{"compound": "C2 Hf3 N2 Zr3", "space_group": "R32", "system": "1 + 1 superlattice", "method": "MACE-MPA-0 (machine-learned potential)", "volume per atom [Å3/atom]": 14.7}
{"compound": "tetragonal perovskite PbTiO3", "method": "PBE", "volume per atom [Å3/atom]": 14.1, "measured": "volume 12.62 Å³/atom (298 K, diffraction)"}
{"compound": "In1 N3 Sc2", "space_group": "Immm", "method": "PBE", "volume per atom [Å3/atom]": 12.1}
{"compound": "Nb1 Ni1 Si4 Zr2", "space_group": "Pm", "method": "PBE", "calculated energy gap [eV]": 0.00}
{"compound": "In2B2N2SbAs", "space_group": "R3m", "system": "2 + 2 superlattice", "method": "PBE+D3(BJ)", "remark": "doubtful: it includes the strain energy of another functional's geometry", "ΔEf [eV atom⁻¹]": 0.02}
{"compound": "Bi1 Li1 O6 Sn1 Ti1", "space_group": "R3", "system": "1 + 1 superlattice", "method": "MACE-MPA-0 (machine-learned potential)", "VRH shear modulus G [GPa]": 51.75, "modulus of elasticity (Hill average) [GPa]": 134.2, "C11 [GPa]": 199.5, "C12 [GPa]": 92.92, "C13 [GPa]": 60.65, "C33 [GPa]": 170.5}
{"compound": "As1 Rh1 Y1", "space_group": "I41md", "method": "LAK", "near-Fermi-level density of states (DOS, window half-width ≈ 0.4 eV) [states/eV per atom]": 0.442}
{"compound": "Ag2 In1 Sn1", "space_group": "P2/m", "system": "3 + 3 superlattice", "method": "PET-OMat-S (machine-learned potential)", "ΔEf [eV atom⁻¹]": 0.02}
{"compound": "1T-TiSe2", "space_group": "P-3m1", "method": "r²SCAN+rVV10", "near-Fermi-level density of states (DOS, window half-width ≈ 0.4 eV) [states/eV per atom]": 0.265}
{"compound": "Sc2TaVAl2As2", "space_group": "Pm", "system": "1 + 1 superlattice", "method": "PBE", "ΔEf [eV atom⁻¹]": -0.43}
{"compound": "Ge1 K1 Sb1", "space_group": "P63mc", "method": "LDA", "VRH shear modulus G [GPa]": 18.44, "modulus of elasticity (Hill average) [GPa]": 46.04, "C11 [GPa]": 60.27, "C12 [GPa]": 18.65, "C13 [GPa]": 18.41, "C33 [GPa]": 45.57}
{"compound": "AlGaN2", "space_group": "P3m1", "system": "1 + 1 superlattice", "method": "LDA", "mh* (harmonic average over directions) [mₑ]": 0.666}